Simulation summary

Calculations on L12 FePd3 (space group Pm-3m) (at 2.5 GPa) with HSEsol yield a net magnetization of 1.1 Bohr magnetons per atom. In experiments on FePd3 (Cu3Au type, Pm-3m) at ambient pressure, the saturation moment per atom is 1.1 μB (atomically ordered, low temperature).

With PBEsol, we obtain for rosiaite-type NiSb2O6 (space group P-31m) a net magnetization of 0.2 Bohr magnetons per atom.

Calculations on Sc$_{2}$MnAgC (space group P4/mmm, no. 123) with r2SCAN (remark: not the ground state) yield a net magnetization of 0.6 Bohr magnetons per atom.

Calculations on Co$_{3}$GeSi (space group Cmcm, no. 63) (-2.4% equibiaxial strain in (001)) with AM05 yield a net magnetization of 0.3 Bohr magnetons per atom.

With rVV10, we obtain for Ti2ZrMoS8 (space group P2/m) a net magnetization of 0.1 Bohr magnetons per atom.

With r2SCAN, we obtain for Fe$_{4}$Ge (space group I4/m, no. 87) (↑↑↓ spin order) a net magnetization of 0.6 Bohr magnetons per atom.

Calculations on Mn2FeGaN (space group P4/mmm) with PBEsol+SOC yield a net magnetization of 1.4 Bohr magnetons per atom.

Calculations on CaFeIrGe$_{2}$ (space group F222, no. 22) (atomic ordering with I$\bar{4}$m2 symmetry) with r2SCAN yield a net magnetization of 0.6 Bohr magnetons per atom.

With PBEsol, we obtain for BaNi3O4 (space group Cmmm) (remark: not the ground state) a net magnetization of 0.2 Bohr magnetons per atom.

Calculations on MnGeI$_{4}$ (space group C2/m, no. 12) with HSE06 yield a net magnetization of 0.8 Bohr magnetons per atom.

With LDA, we obtain for C10H2CuF12O4 (space group P-1) a net magnetization of 0.0 Bohr magnetons per atom.

With r2SCAN+rVV10, we obtain for Cr$_{2}$Ti$_{3}$Hf$_{2}$N$_{7}$ (space group R3m, no. 160) a net magnetization of 0.3 Bohr magnetons per atom.

Calculations on VZrPt2S8 (space group P3m1) with HSE06+D3(BJ) yield a net magnetization of 0.1 Bohr magnetons per atom.

Calculations on UCu$_{2}$Sn$_{2}$ (space group P4/nmm, no. 129) with HSE06 yield a net magnetization of 0.6 Bohr magnetons per atom.

With PBEsol, we obtain for Ta$_{3}$NbCo$_{8}$Ga$_{4}$ (space group Pm$\bar{3}$m, no. 221) (AFM stacking of FM (001) layers) a net magnetization of 0.0 Bohr magnetons per atom.

With vdW-DF2, we obtain for FeCu3C6N6 (space group P-31m) (-1.5% biaxial strain in the (11-20) plane) a net magnetization of 0.1 Bohr magnetons per atom.

Calculations on Mn5Ga2Si (space group I4/mmm) with HSE06 yield a net magnetization of 0.0 Bohr magnetons per atom.

With HSEsol, we obtain for CaFe$_{3}$O$_{4}$ (space group Pm$\bar{3}$m, no. 221) (↑↑↓ spin order) a net magnetization of 0.5 Bohr magnetons per atom.

Calculations on MnPtRh$_{2}$ (space group P4/mmm, no. 123) (P = 2.5 GPa) with PBEsol yield a net magnetization of 0.7 Bohr magnetons per atom.

Calculations on Sr$_{2}$DyBiO$_{6}$ (space group Fm$\bar{3}$m, no. 225) (P = 4 GPa) with rMS-RPBEl yield a net magnetization of 0.5 Bohr magnetons per atom.

With LDA+SOC, we obtain for PtCo (space group R$\bar{3}$m, no. 166) (constrained to the PtRu lattice) a net magnetization of 1.0 Bohr magnetons per atom. In the lab, unstrained PtCo (P4/mmm) shows a net moment of 1.2 μB/atom.

With r2SCAN, we obtain for Co$_{3}$PtNi$_{4}$ (space group P4/mmm, no. 123) a net magnetization of 1.1 Bohr magnetons per atom.

With LDA, we obtain for UAu$_{2}$ (space group P6/mmm, no. 191) (remark: not the ground state) a net magnetization of 0.7 Bohr magnetons per atom.

With r2SCAN+rVV10, we obtain for Fe$_{4}$PtPd (space group F$\bar{4}$3m, no. 216) (+1% [001] uniaxial strain) a net magnetization of 2.0 Bohr magnetons per atom.